DFT-PBE predicts that Al₄Cu₃Ti₇ (P4mm, No. 99) has an average volume per atom of 15 Å^3/atom.

DFT-PBEsol predicts that GeSi5N8 (Pm) (-2% biaxial strain in the (001) plane) has an average volume per atom of 11 Å^3/atom.

DFT (r2SCAN) predicts that niobium arsenide (I4₁md, No. 109) has an average volume per atom of 18 Å^3/atom. Measurements on NbAs (I41md) find a volume of 17.39 Å³/atom (diffraction).

DFT-PBEsol gives Pt₂Ti₂GeSi (Pmn2₁, No. 31) (uniaxial strain ∥ [010]: -1%) an average volume per atom of 15 Å^3/atom.

PBE+D3(BJ) gives CdI2-type magnesium iodide an average volume per atom of 33 Å^3/atom. In experiments on it, the volume is 34.18 Å³/atom (150 K, diffraction).

DFT-PBEsol predicts that Ni₄CoSi₁₀ (R3̄m, No. 166) (uniaxial strain ∥ [0001]: +1%) has an average volume per atom of 13 Å^3/atom.

CHGNet 0.3.0 (machine-learned potential) gives GaInSc₂Y₄N₈ (Cm, No. 8) (-2.4% biaxial strain parallel to (001)) an average volume per atom of 13 Å^3/atom.

DFT-PBE predicts that GeSi₃ (P2₁/m, No. 11) (external pressure of 1.5 GPa) has an average volume per atom of 21 Å^3/atom.

DFT-PBEsol gives SnFePb₂O₆ (P4/mmm, No. 123) an average volume per atom of 12 Å^3/atom.

DFT-PBE predicts that Al₃GaS₆ (R3, No. 146) has an average volume per atom of 18 Å^3/atom.

SevenNet-0 (machine-learned potential) gives WTaCN (Pm) (+3% biaxial strain in the (001) plane) an average volume per atom of 11 Å^3/atom.

DFT-PBE predicts that Hf3NbFe8 (P3m1) (-1.6% uniaxial strain along [0001]) has an average volume per atom of 14 Å^3/atom.

CHGNet 0.3.0 (machine-learned potential) predicts that TiLaKO₄ (P4/nmm, No. 129) (-1% biaxial strain parallel to (001)) has an average volume per atom of 14 Å^3/atom. In experiments on unstrained TiLaKO4 (P4/nmm), the volume is 14.20 Å³/atom (298 K, diffraction).

WC predicts that ZrTi5 (P-6m2) (at 5 GPa) has an average volume per atom of 17 Å^3/atom.

PET-MAD-S 1.6 (machine-learned potential) predicts that cubic lead titanium oxide (external pressure of 8 GPa) has an average volume per atom of 12 Å^3/atom. In the lab, PbTiO3 (P4mm) at ambient pressure shows a volume of 12.68 Å³/atom (298 K, diffraction).

PET-OMAD-S (machine-learned potential) predicts that MoTaC₂ (P3̄m1, No. 164) has an average volume per atom of 11 Å^3/atom.

PET-MAD-S 1.6 (machine-learned potential) predicts that GaAlIn₄PAs₅ (Cm, No. 8) has an average volume per atom of 26 Å^3/atom.

PET-OMAD-S (machine-learned potential) predicts that high-temperature clinoenstatite (MgSiO3) (C2/c) (+1% uniaxial strain along [100]) has an average volume per atom of 11 Å^3/atom. When unstrained MgSiO3 (Pbca) is measured, the volume is 10.42 Å³/atom (diffraction).

revTPSS gives In₄As₃P (P4̄3m, No. 215) an average volume per atom of 28 Å^3/atom.

optB88-vdW gives hafnium ditelluride (P3̄m1, No. 164) an average volume per atom of 32 Å^3/atom.

DFT (LDA) predicts that Al₂GaInN₄ (I4̄, No. 82) (uniaxial strain ∥ [100]: +1.2%) has an average volume per atom of 12 Å^3/atom.

DFT-PBEsol gives TaVC2 (P-6m2) (at 3 GPa) an average volume per atom of 10 Å^3/atom.

MACE-MPA-0 (machine-learned potential) predicts that NbTaO₅ (Immm, No. 71) has an average volume per atom of 14 Å^3/atom.

DFT (r2SCAN) gives gallium (R3̄m, No. 166) an average volume per atom of 22 Å^3/atom. Measurements on Ga (Cmcm) find a volume of 18.68 Å³/atom (257 K, diffraction).

PET-OMat-S (machine-learned potential) predicts that PbRbI₂Br (Pmmm, No. 47) (pressure: 1.5 GPa, input structure: P21/m) has an average volume per atom of 42 Å^3/atom.

PET-OMat-S (machine-learned potential) gives Co2CuAl2 (R-3m) (-3.6% biaxial strain in the (0001) plane) an average volume per atom of 12 Å^3/atom.

PET-OMat-S (machine-learned potential) predicts that PbSi₆C (P1, No. 1) has an average volume per atom of 19 Å^3/atom.

DFT (r2SCAN) predicts that ZnPb₂Cl₆ (I4/mmm, No. 139) has an average volume per atom of 24 Å^3/atom.

DFT-PBEsol gives fluorite titania (Fm3̄m, No. 225) an average volume per atom of 9 Å^3/atom. Measurements on TiO2 (P42/mnm) find a volume of 10.39 Å³/atom (diffraction).

DFT-PBEsol gives Au2AgIn (Pmm2) an average volume per atom of 18 Å^3/atom.

optB88-vdW predicts that fcc gold has an average volume per atom of 18 Å^3/atom. In experiments on Au (Fm-3m), the volume is 16.96 Å³/atom (diffraction).

PET-OMat-S (machine-learned potential) gives Al₄NiRu (R3̄m, No. 166) (+2% biaxial strain parallel to (101̄0)) an average volume per atom of 16 Å^3/atom.